{"formula": "IrTiO4", "sg": "Cmmm, #65", "case": "point defect V_O^0 (next to 2 Ir and 1 Ti), 24-site supercell", "xc": "PBE", "density of states within about 0.4 eV of the Fermi level [states/eV per atom]": 0.443}
{"formula": "WZ AlAs", "xc": "HSE06", "calculated widest gap near the Fermi level [eV]": 2.435, "calculated gap between filled and empty levels [eV]": 2.435, "experiment": "AlAs (F-43m): band gap = 2.2 eV (0 K)"}
{"formula": "Mg2SiGeO6", "sg": "R3, #146", "xc": "MACE-MPA-0 (machine-learned potential)", "bulk modulus [GPa]": 180}
{"formula": "TiVTe4", "sg": "P2/m", "case": "sheet, 1 layer", "xc": "LDA", "work function [eV]": 4.9}
{"formula": "MgTe", "sg": "Cmc21", "case": "P substituting for Te, under +1.5% of biaxial strain in the (10-10) plane, 1 in 16", "xc": "MACE-MPA-0 (machine-learned potential)", "substitution energy [eV]": 0.8}
{"formula": "ScN", "case": "slab cut parallel to the (001) plane, roughly 14 Å in thickness, outermost Sc sites occupied by In", "xc": "PBEsol", "electron affinity [eV]": 4.0}
{"formula": "InScYN3", "sg": "P3m1, #156", "case": "point defect V_Y^0, 24-site supercell", "xc": "LDA", "remark": "doubtful", "net spin moment of the cell [μB]": 0.160, "largest spin moment on one atom [μB]": 0.058}
{"formula": "zinc-blende ZnS(110)", "sg": "F-43m, #216", "case": "film 15.2 angstroms in thickness", "xc": "PBEsol", "calculated smallest direct gap [eV]": 2.283, "experiment": "bulk ZnS (sphalerite, F-43m): band gap = 3.6 eV"}
{"formula": "VHfO4", "case": "slab cut parallel to the (110) plane, approximately 7 Å in thickness, {100}-oriented in the parent tetragonal frame, sulfur in place of the outermost oxygen", "xc": "PBE", "magnetic moment [μB/atom]": 0.2}
{"formula": "ordered Sn0.5Ge0.5O2(100)", "sg": "Cmmm, #65", "case": "film 12.9 angstroms in thickness", "xc": "RPBE", "electron affinity [eV]": 7.0}
{"formula": "AlSc2YN4(010)", "sg": "C2/m, #12", "case": "film 8.0 angstroms in thickness", "xc": "HSE06", "calculated band gap [eV]": 1.8}
{"formula": "Ba2SrPbTi4O12", "sg": "Cm", "xc": "PBE", "formation energy [eV/atom]": -2.9}
{"formula": "TlInF6", "sg": "R-3", "xc": "PW91", "energy of mixing from InF3 and TlF3 in the R-3c structure [meV/atom]": 3.609}
{"formula": "WMo3SeTe7", "sg": "P3m1", "case": "Sb substituting for Te (site 4 of 7), 4.76% Sb", "xc": "PBEsol", "calculated widest gap near the Fermi level [eV]": 0.562, "calculated gap between filled and empty levels [eV]": 0.000}
{"formula": "H5AsP2O10", "sg": "P-1", "xc": "PBE0@PBE", "calculated band gap [eV]": 7.3}
{"formula": "half-Heusler LiZnAs", "sg": "F-43m", "xc": "RPBE", "hole mass (harmonic mean over directions) [m_e]": 0.097}
{"formula": "ZnCdGe2O6", "sg": "R3, #146", "xc": "PBEsol", "lattice constant a [Å]": 5.071, "lattice constant c [Å]": 14.39}
{"formula": "Ga5AlAs6", "sg": "Cm", "xc": "PBE", "shortest distance between two atoms [Å]": 2.483}
{"formula": "Mo2W(001)", "sg": "Cmcm, #63", "case": "film 6.7 angstroms in thickness", "xc": "PBEsol", "remark": "doubtful", "density of states within about 0.2 eV of the Fermi level [states/eV per atom]": 0.893}
{"formula": "Ca2AsCl", "sg": "P3m1", "xc": "PET-OMat-S (machine-learned potential)", "volume [Å³/atom]": 30}
{"formula": "WNbTa4CN5", "sg": "Pm, #6", "xc": "PET-OMat-S (machine-learned potential)", "shear modulus (Hill average) [GPa]": 171.2, "Young's modulus (Hill average) [GPa]": 433.2, "highest zone-centre vibration of the computed cell [cm⁻¹]": 718.5, "energy of mixing from Ta4Nb2CN5 and Ta4W2CN5 in the Pm structure [meV/atom]": -23.30}
{"formula": "HfTe5", "case": "point defect S_Te (next to 2 Hf and 1 Te) in a sheet, with 3.33% sulfur", "xc": "HSE06", "remark": "doubtful: the k-points may have missed a band edge, or a crossing of bands", "ionization potential [eV]": 4.5}
{"formula": "alpha-BiB3O6", "sg": "C2, #5", "xc": "r2SCAN", "lattice constant a [Å]": 7.129, "lattice constant b [Å]": 5.030, "lattice constant c [Å]": 6.544, "experiment": "a = 7.12, b = 4.995, c = 6.508 Å (four-circle X-ray diffraction, on the paper's own axes)"}
{"formula": "NaCl-type HfC(110)", "case": "film 9.7 angstroms in thickness", "xc": "LDA", "density of states within about 0.2 eV of the Fermi level [states/eV per atom]": 0.318}